Calculated properties

compound, symmetry, case, functional, result
CaSiF₆, R3̄, -, an estimate of Ce³⁺'s light (PBEsol ΔSCF and a learned potential's force constants), estimated Stokes shift of Ce³⁺ 0.11 eV; estimated width of each of Ce³⁺'s two emission bands at 300 K 137 meV
Cu₂ZnSiTe₂S₂, C2, -, HSE06+D3, volume 21.2 Å³ per atom
Mg₁₆Ga₈SbP₇N₃₂, Cm, (010) slab, r2SCAN, surface energy 1.94 J/m²
Fe₃Ni₈, Cmmm, -, r2SCAN, volume 10.9 Å³ per atom